Calculated properties

crystal & symmetry & system & method & remark & top zone-centre optical mode [1/cm] & observed \\
\hline
MgZnGe2P4 & I-4 & on the lattice of MgCdGe2P4 & PBEsol & without LO-TO splitting & 366 & - \\
monoclinic RuAlO4 (ruthenium aluminum oxide) & P2_1/c, monoclinic & - & r2SCAN & doubtful; without LO-TO splitting & 795 & - \\
tetragonal MgHgTe2 (magnesium mercury telluride) & I-42d, tetragonal & under an applied pressure of 3 GPa & PET-OMAD-S (machine-learned potential) & without LO-TO splitting & 279 & - \\
cubic Mg-Pt-In compound MgPtIn & F-43m, cubic & - & PBEsol & without LO-TO splitting & 235 & - \\
SrPd3Au2 & P6/mmm & - & PET-OMat-S (machine-learned potential) & without LO-TO splitting & 213 & - \\
tetragonal AsLaRu2Si & I4mm, tetragonal & +1% equibiaxial strain in (001) & PET-MAD-S 1.6 (machine-learned potential) & without LO-TO splitting & 318 & - \\
tetragonal TiTaV2Ge2 (titanium tantalum vanadium germanide) & P4mm, tetragonal & - & SevenNet-0 (machine-learned potential) & without LO-TO splitting & 277 & - \\
rhombohedral Au2SnSb (gold tin antimonide) & R3m, rhombohedral & - & MACE-MPA-0 (machine-learned potential) & without LO-TO splitting & 103 & - \\
orthorhombic AgInSeTe & I2_12_12_1, orthorhombic & - & r2SCAN & without LO-TO splitting & 193 & - \\
orthorhombic V-Mn-Ir-Pt compound VMnIrPt & Pmmm, orthorhombic & - & MACE-MPA-0 (machine-learned potential) & without LO-TO splitting & 227 & - \\
trigonal AlGa3N3P & P3m1, trigonal & - & PBEsol & without LO-TO splitting & 711 & - \\
LaFeNiSi2 & I-4m2 & - & PBEsol & without LO-TO splitting & 383 & - \\
wurtzite ZnS & P63mc & -1.6% uniaxial strain along [11-20] & PBEsol & without LO-TO splitting & 339 & unstrained ZnS (F-43m): highest zone-centre phonon 277.5 cm⁻¹ (16 K, Raman scattering) \\
Nb3Co2Cu & P-3m1 & +1% uniaxial strain along [11-20] & r2SCAN & without LO-TO splitting & 257 & - \\
monoclinic Ge2P3SbZn2 & C2, monoclinic & -3.6% axial strain along [010] at fixed cross-section & PET-MAD-S 1.6 (machine-learned potential) & without LO-TO splitting & 373 & - \\
Zn2Hg2SeTe3 & P3m1 & - & r2SCAN & without LO-TO splitting & 185 & - \\
trigonal ZrMo2O8 (zirconium molybdate) & P-3m1, trigonal & - & PET-OMAD-S+D3(BJ) (machine-learned potential) & without LO-TO splitting & 997 & - \\
tetragonal Ag-Sn compound AgSn2 & I4/mcm, tetragonal & - & PET-OMAD-S (machine-learned potential) & without LO-TO splitting & 164 & - \\
tetragonal NiAu2Si (nickel gold silicide) & I4/mmm, tetragonal & - & MACE-MPA-0 (machine-learned potential) & without LO-TO splitting & 181 & - \\
orthorhombic Nb-Pt compound NbPt2 & Immm, orthorhombic & under +4.5% shear between [100] and [001] & r2SCAN & without LO-TO splitting & 195 & - \\
orthorhombic BaBrSe & Immm, orthorhombic & - & PET-OMAD-S+D3(BJ) (machine-learned potential) & without LO-TO splitting & 268 & - \\
trigonal Mg3Cu2ZnSi2 (magnesium copper zinc silicide) & P3m1, trigonal & - & PBEsol & without LO-TO splitting & 333 & - \\
hexagonal Ag2Te (silver(I) telluride) & P6_3/mmc, hexagonal & - & PBEsol & without LO-TO splitting & 156 & - \\
orthorhombic SO2Cl2 (sulphuryl chloride) & Fdd2, orthorhombic & under an applied pressure of 2 GPa & PET-OMat-S+D3(BJ) (machine-learned potential) & without LO-TO splitting & 1345 & - \\
tetragonal Ti-Li compound Ti2Li & I4/mmm, tetragonal & - & HSE06 & without LO-TO splitting & 314 & - \\
tetragonal Ag4SnSb (silver tin antimonide) & P4mm, tetragonal & - & r2SCAN & without LO-TO splitting & 144 & - \\
SbS2 & C2 & - & PET-OMat-S+D3(BJ) (machine-learned potential) & without LO-TO splitting & 467 & - \\
SrAl4S7 & C2/c & -1% uniaxial strain along [010] & r2SCAN & without LO-TO splitting & 529 & - \\
trigonal Al4N3P & P3m1, trigonal & - & r2SCAN & without LO-TO splitting & 780 & - \\
orthorhombic HfZrO4 (HZO) & Cmmm, orthorhombic & - & PBEsol & without LO-TO splitting & 780 & - \\
BaCo2Sn2 & I4/mmm & - & SevenNet-l3i5 (machine-learned potential) & without LO-TO splitting & 184 & - \\
tetragonal SiSe2 (silicon diselenide) & I-42d, tetragonal & - & r2SCAN & without LO-TO splitting & 448 & SiSe2 (bulk chain structure of edge-sharing tetrahedra, Ibam): highest zone-centre phonon 515 cm⁻¹ (Raman) \\